PbGe2Te3 in Cm, -1% biaxial strain in the (001) plane; PBEsol (remark: doubtful); orientationally averaged electronic relative permittivity εr,∞ 44.67; static refractive index n(0) averaged over directions 6.683
ordered Sn0.5Ge0.5 in P3m1, at 3 GPa; PBEsol; D(E) averaged from about 0.2 eV below to about 0.2 eV above EF 0.150 states/eV per atom
ordered Hg0.4Zn0.6S0.8Se0.2 in Imm2; r²SCAN; softest optical mode frequency at q = 0 (negative if unstable) 20.86 cm^-1; mean κ_lat (T = 300 K) 1.794 W/mK; orientation-averaged phonon thermal conductivity at 300 K for isotopically pure material 1.830 W/mK
NbAs in I41md, -1% biaxial strain in the (110) plane; PBEsol; energy difference ΔE with respect to the unstrained lattice 4.674 meV/atom; average in-plane stress (tensile positive) -4.323 GPa
ordered MgS0.2Se0.8 in Immm; PBEsol; total (electronic + ionic) dielectric constant 17.6
MnAl3 in Pm-3m, at 12 GPa; HSE06; theoretical E_gap 0.00 eV [experiment: MnAl3 (phase not stated) at ambient pressure: band gap 0 eV (metallic, no gap)]
RaLi2GeSe4 in I-42m, -0.8% biaxial strain in the (001) plane; PET-MAD-S 1.6 (machine-learned potential); V/N 27.3 Å3/atom
Ge2S3 in R-3; r2SCAN+rVV10; unit-cell edge length a 6.089 Å; cell length c 19.85 Å; density 3.774 g/cm³; average nearest-neighbour interatomic distance 2.402 Å; distance from sulfur to the closest atom in its first coordination shell 2.393 Å; largest S–ligand distance in the first coordination shell 2.440 Å
L12 Pt3Ni in Pm-3m; r²SCAN (remark: without LO-TO splitting); top zone-centre optical mode 201 cm^-1
Sc2PBi in P63/mmc, at 0.5 GPa; HISS; D(E) averaged from about 0.2 eV below to about 0.2 eV above EF 0.186 states/eV per atom
ZnLa2BaSe5 in I4/mcm; PBEsol; incompressibility 54 GPa
Ti8CuRuRh2 in I4/mmm; PBEsol (remark: without LO-TO splitting); top zone-centre optical mode 328 cm^-1
NaNO2 in Amm2; LAK; theoretical direct gap Eg,dir 1.607 eV [experiment: NaNO2 (Imm2): optical gap 3.22 eV (77 K, optical absorption onset)]
WNiF6 in R-3; r2SCAN+rVV10; theoretical direct gap Eg,dir 0.668 eV
Sc3LuS4F4 in I4mm, +0.75% biaxial strain in the (110) plane; HISS+SOC; theoretical E_gap 2.15 eV
ZnCoRuTa in F-43m; OFR2; theoretical E_gap 0.00 eV
ordered In0.4Al0.6P0.8As0.2 in Imm2; PET-OMat-S+D3(BJ) (machine-learned potential); heat of formation -0.40 eV/atom
LiInS2 (lithium indium disulfide) in P3m1; PBEsol; second-order elastic constant C13 25.92 GPa; second-order elastic constant C33 83.22 GPa; second-order elastic constant C44 4.88 GPa; VRH Poisson's ratio 0.368
Hg2STe in P-4m2, +1% biaxial strain in the (001) plane; r²SCAN; strain perpendicular to the (001) plane -1.486 %
Y2Cu2Sn in P2/m; PBEsol; V/N 20.5 Å3/atom
AgMg2BaSi in I4mm; r²SCAN; theoretical E_gap 0.00 eV
ordered In0.5Ga0.5N in R-3m; PBEsol; softest optical mode frequency at q = 0 (negative if unstable) 128.5 cm^-1
ReTa in Pm-3m; PBEsol; incompressibility 306 GPa
RhZr2Mg in P4mm, +1.5% uniaxial strain along [110]; HSE06; softest optical mode frequency at q = 0 (negative if unstable) 124.0 cm^-1